DFT results

With MACE-MPA-0 (machine-learned potential), we obtain for MgZnAl4O8 [F-43m] a compression modulus of 192 GPa. With revPBE, we obtain for Zr4Co7Ge6 [Im-3m] (+0.5% uniaxial strain along [001]) a calculated band-gap energy of 0.00 eV. With PET-OMat-S (machine-learned potential), we obtain for Nb3IrSi4 [Pm] a GH of 56.72 GPa, a Young's modulus E in the Hill approximation of 154.5 GPa, a VRH Poisson's ratio of 0.362, a longitudinal wave velocity of the polycrystalline aggregate of 5.737 km s⁻¹, a vt (polycrystal) of 2.668 km s⁻¹ and an elastic Debye temperature θD of 361.2 K. Calculations on W4Re [R-3m] with GGA-PBEsol yield a density of 19.75 g/cc, an average nearest-neighbor distance ⟨dNN⟩ of 2.713 Å, a length of lattice vector a of 4.443 Å, a c-axis lattice parameter of 13.60 Å and an average Re-site bond length (8 nearest neighbors) of 2.725 Å. Calculations on Pd3HgCd3Sn [Pm] (-1% biaxial strain in the (100) plane) with GGA-PBE yield a longest Pd bond length in the first coordination shell of 3.484 Å and a strain perpendicular to the (100) plane of 1.027 %. With r²SCAN, we obtain for a 2D sheet of SnPtS4 (uniaxially strained by +2% along a shortest lattice vector) a calculated band-gap energy of 1.52 eV. With GGA-PBE, we obtain for CoPt2Si6 [Immm] an average DOS within approximately ±0.2 eV of the Fermi level of 0.164 states/eV per atom. Calculations on CsLaTi2Te6 [P-6m2] with GGA-PBEsol yield a ΔHf of -0.85 eV per atom. With GGA-PBE, we obtain for PtNi4 [R-3m] (ε_biax = -2% in the (0001) plane) (remark: doubtful) a strain energy per atom of 13.85 meV/atom. Calculations on Fe [Fm-3m] (ε_biax = +4.5% in the (110) plane) with GGA-PBE yield a calculated band-gap energy of 0.00 eV. Experimentally, unstrained Fe (Im-3m) has a band gap of 0 eV (a metal, no gap). With revPBE+SOC, we obtain for a 2D sheet of WSTe (remark: doubtful) an ionisation energy of 5.56 eV. With EAM (force field), we obtain for Fe3Ni2 [P4/mmm] a cell volume per atom of 11.4 Å³/atom. With PW91, we obtain for Fe2Co3Ni3 [P-4m2] an average DOS within approximately ±0.2 eV of the Fermi level of 0.750 states/eV per atom, a spin polarization near EF of -48.97 % and a highest spin moment of any atom of 2.725 Bohr magnetons. With SevenNet-l3i5 (machine-learned potential), we obtain for RuVCN [P63mc] a cell volume per atom of 9.7 Å³/atom. With GGA-PBE, we obtain for K2PdAs2 [Cmcm] a lowest optical phonon frequency at Γ (imaginary shown as negative) of 40.70 cm⁻¹. Calculations on ZrO2 [P42/nmc] (+1% uniaxial strain along [001]) with CHGNet 0.3.0 (machine-learned potential) yield a cell volume per atom of 11.8 Å³/atom. Measurements on unstrained ZrO2 (P42/nmc) find a volume of 11.16 Å³/atom (diffraction).